Compound	Symmetry	Case	Theory	Remark	Result	measured
NbWMo2S8	P3m1	neutral Mo vacancy (site 1 of 2), 36-atom cell	rev-vdW-DF2	-	density of states within about 0.4 eV of the Fermi level 0.412 states/eV per atom	-
tetragonal silicon dioxide	I-4, #82	(110) surface plane, d_slab = 18.5 Å	PBE	-	electron affinity 3.82 eV	SiO2 (phase not stated): electron affinity = 0.9 eV
rhombohedral Ba2PCl	R-3m, #166	(11-20) surface plane, d_slab = 9.2 Å	r2SCAN	-	electron affinity 1.51 eV	-
GaAlNAs	P3m1	-	PET-OMAD-S (machine-learned potential)	-	formation energy -0.27 eV per atom	-
tetragonal AlWMo	I4mm, #107	(100) surface plane, d_slab = 4.8 Å	optB88-vdW	-	density of states within about 0.2 eV of the Fermi level 1.019 states/eV per atom	-
trigonal Ta3VZr4C4N4	P3m1, #156	-	PBE	-	density of states within about 0.4 eV of the Fermi level 0.601 states/eV per atom; spin polarisation near the Fermi level 5.75 %	-
tetragonal MgZn2Te3	P-4m2, #115	neutral point defect v_Te (site 1 of 4), 24 atoms per supercell, pure elements as reference	PET-OMat-S (machine-learned potential)	-	formation energy 2.87 eV	-
monoclinic Ag5HgSn2	Pm, #6	point defect Pb_Ag (site 5 of 5), 20% Pb doping	BLYP	doubtful: it relaxed to a cell whose proportions differ from the given one's by over 8%	density of states within about 0.4 eV of the Fermi level 0.435 states/eV per atom	-
orthorhombic NbTi3O8	Cmmm, #65	neutral point defect v_Ti (site 1 of 2), 24 atoms per supercell, pure elements as reference	SevenNet-l3i5 (machine-learned potential)	-	formation energy 9.40 eV	-
rhombohedral YZrCl2	R3m, #160	ultrathin sheet, 1 monolayer	optB88-vdW	-	density of states within about 0.2 eV of the Fermi level 0.917 states/eV per atom	-
Hf2ZrSe5Te	-	ultrathin sheet	LDA	doubtful	density of states within about 0.4 eV of the Fermi level 0.139 states/eV per atom	-
1T-hafnium(IV) selenide	P-3m1, #164	ultrathin sheet, N = 2 layers	PBE	-	calculated smallest direct gap 1.411 eV	bulk HfSe2 (1T, P-3m1): smallest direct gap = 2.02 eV (reflectivity)
monoclinic Mg2HfGeO6	Cm, #8	-	PBEsol	-	formation energy -2.66 eV per atom	-
HfZrCN	Pmn21	(100) surface, 9.7 Å film	PBEsol	-	density of states within about 0.2 eV of the Fermi level 0.460 states/eV per atom	-
triclinic In2Al2BAs5	P1, #1	neutral point defect As_Al (site 2 of 2), supercell of 30 atoms	PBEsol	-	calculated gap between filled and empty levels 0.072 eV	-
orthorhombic Nb2AsP	Imm2, #44	(010) surface plane, d_slab = 3.4 Å	PET-OMat-S (machine-learned potential)	-	surface energy 1.81 J/m²	-
tetragonal MgHfOs2C4	P4mm, #99	neutral point defect Hf_Mg, 32 atoms per supercell, pure elements as reference	r2SCAN	doubtful: it includes the strain energy of another functional's geometry	formation energy -3.17 eV	-
monoclinic Si3CGe2	Cm, #8	-	PBEsol	-	density of states within about 0.4 eV of the Fermi level 0.147 states/eV per atom	-
zinc-blende SiGe	F-43m	-	LDA	-	bulk modulus 86 GPa	-
NbWN2I2	Cm	sheet, 1 layer	PBE+D3(BJ)	doubtful: the cells may differ in a second way, such as a distortion that only some of them made, so their differences needn't come from the stated change	formation energy -0.10 eV per atom	-
LuHf2Zr	P-6m2	-	PBEsol	-	density of states within about 0.2 eV of the Fermi level 0.873 states/eV per atom; mean Fermi velocity 2.775 10⁵ m/s; shear modulus (Hill average) 52.48 GPa; Young's modulus (Hill average) 132.1 GPa; elastic constant C11 164.5 GPa; elastic constant C12 53.69 GPa	-
cubic TiNi2Al	Fm-3m, #225	neutral point defect Al_Ni, 32 atoms per supercell, pure elements as reference	PBEsol	-	formation energy 0.91 eV	-
orthorhombic Ge2ZrTiO8	C222, #21	neutral point defect O_i, supercell of 36 atoms	HSE06	-	calculated widest gap near the Fermi level 4.497 eV; calculated gap between filled and empty levels 4.497 eV	-
CaHfPt2	Amm2	(010) surface, 5.1 Å film	LDA	-	work function 3.95 eV	-
trigonal In2PAs	P3m1, #156	(11-20) surface plane, d_slab = 8.4 Å	BLYP	-	ionization energy 4.98 eV	-
trigonal Si2CGe	P3m1, #156	neutral point defect Ge_Si (4-fold site), supercell of 36 atoms	GFN1-xTB (tight binding)	-	density of states within about 0.4 eV of the Fermi level 0.084 states/eV per atom	-
orthorhombic In2GaAs3	Imm2, #44	(100) surface plane, d_slab = 4.2 Å	PBEsol	-	mean distance to the nearest neighbour 2.474 Å; distance between the film's outermost nuclei 2.682 Å; shortest distance between two atoms 2.397 Å	-
tetragonal PbSi4Ge5	I-4m2, #119	point defect C_Ge (site 1 of 3), sublattice concentration 1/25	PBE	-	substitution energy 1.63 eV	-
orthorhombic FeCoB	Ima2, #46	(010) surface plane, d_slab = 10.0 Å	PBE	doubtful: it includes the strain energy of another functional's geometry	surface energy 3.37 J/m²	-
tetragonal PtNiCu6	P4/mmm, #123	point defect Zn_Ni, sublattice concentration 1/4	PBE	-	density of states within about 0.4 eV of the Fermi level 0.417 states/eV per atom	-
In2SbAs	P-4m2	(100) surface, 20.4 Å film	PBE	doubtful: the gap is so narrow that the bands may be crossed or inverted	calculated smallest direct gap 0.107 eV	InAs0.50Sb0.50 (alloy, zinc blende, F-43m): band gap = 0.11 eV (film, 5 K, magneto-infrared transmission)
cubic perovskite yttrium monoaluminate	Pm-3m, #221	-	HSE06@PBE	-	calculated band gap 4.70 eV	-